Computed values

## YSc2N3 [P-3m1], +2% axial strain in the [0001] direction
PET-OMat-S+D3(BJ) (machine-learned potential) results
volume: 12.4 Å³ per atom

## In2GaAlSb4 [Pmm2], under biaxial strain of +2% in the (001) plane
SevenNet-l3i5 (machine-learned potential) results
volume: 33.7 Å³ per atom

## cubic double perovskite Ba2AgO6I, under 3 GPa pressure
PBE+D3(BJ) results
volume: 15.0 Å³ per atom

## In3GaTe2Se2 [F222], -2% axial strain in the [001] direction
DFT (PBEsol) results
volume: 27.0 Å³ per atom

## MoVS4 [P-6m2]
rev-vdW-DF2 results
volume: 17.4 Å³ per atom

## InAl2NAs2 [I-4m2]
PET-OMat-S (machine-learned potential) results
volume: 19.7 Å³ per atom

## Li4ZnCd3As4 [P-43m]
PBE+D3 results
volume: 19.6 Å³ per atom

## AsAl2BN4 [Cm]
DFT (PBEsol) results
volume: 9.4 Å³ per atom

## Hf2Zr2CN3 [R-3m], under biaxial strain of -1.5% in the (0001) plane
PET-OMat-S (machine-learned potential) results
volume: 11.9 Å³ per atom

## simple cubic silicon, under 10 GPa pressure
PET-OMAD-S (machine-learned potential) results
volume: 14.6 Å³ per atom
experimental value: Si (Fd-3m) at ambient pressure: volume 20.02 Å³/atom (diffraction)

## TaNbC2 [R-3m]
PET-OMAD-S (machine-learned potential) results
volume: 11.0 Å³ per atom

## KNbSe2 [P63/mmc], -3% biaxial strain in the (0001) plane
PET-OMAD-S (machine-learned potential) results
volume: 21.2 Å³ per atom
experimental value: unstrained KNbSe2 (P63/mmc): volume 22.34 Å³/atom (diffraction)